mTASK gives platinum(IV) selenide (PtSe₂) [P3̄m1, no. 164] (using the r2SCAN-rVV10 relaxed structure) a calculated smallest direct gap of 0.73 eV.
PET-OMat (a learned potential that was trained on PBE), at its own relaxed structure and not DFT's predicts that monoclinic lithium zirconium oxide [C2/c, no. 15] has a ΔEf of -2.8 eV/atom. In the lab, it shows a formation enthalpy of -1777 kJ/mol (298.15 K, isoperibol solution calorimetry).
LAK gives caesium iodate (CsIO₃) [R3m, no. 160] a ΔEf of -1.1 eV/atom. In experiments on CsIO3 (phase not stated), the formation enthalpy is -526.3 kJ/mol, or -1.091 eV/atom (298 K).
r2SCAN+rVV10 predicts that tetragonal thallium monoselenide has a lattice parameter along the a axis of 8.023 Å and a lattice parameter c of 7.027 Å. When TlSe (I4/mcm) is measured, a = 8.02, c = 7 Å (TlSe type, normal conditions).
r2SCAN+D3 predicts that barium disilicate (BaSi₂O₅) [Pnma, no. 62] has a high-frequency relative permittivity of 2.65.
revPBE predicts that Ho1 Ir2 [Fd3̄m, no. 227] has an atomic volume of 18 Å3/atom. In experiments on it, the volume is 17.60 Å³/atom (diffraction).
PBE+U predicts that gadolinium orthoferrite (GdFeO₃) has a μ_spin(Gd) of 6.79 μB and a μ_spin(Fe) of 3.83 μB.
rev-vdW-DF2 gives AlB2-type MgB2 [P6/mmm] a single-crystal elastic constant C33 of 265 GPa, a single-crystal elastic constant C44 of 72.1 GPa and a single-crystal elastic constant C66 of 184 GPa.
BLYP predicts that zircon-type LuPO4 [I41/amd] has a single-crystal elastic constant C33 of 350 GPa, a single-crystal elastic constant C44 of 74.0 GPa and a single-crystal elastic constant C66 of 24.2 GPa. As measured, it has a C33 of 382 GPa (Brillouin scattering), a C44 of 84.6 GPa (Brillouin scattering) and a C66 of 21.7 GPa (Brillouin scattering).
DFT-r2SCAN predicts that Ca1 O5 Te2 [P2₁/c, no. 14] (remark: of the electrons alone, at long wavelengths) has a RI of 1.88 and a birefringence Δn of 0.167.
PBE, Reuss's bound, as under hydrostatic pressure gives barium magnesium tetrafluoride (BaMgF₄) [Cmc2₁, no. 36] a bulk modulus K of 54 GPa. Experimentally, it has a bulk modulus of 60.65 GPa (orthorhombic, 293 K, adiabatic, Hill average of single-crystal constants, ultrasonic pulse).
HSEsol gives indium monoarsenide (InAs) a calculated smallest direct gap of 0.41 eV. As measured, it has a band gap of 0.35 eV (bulk).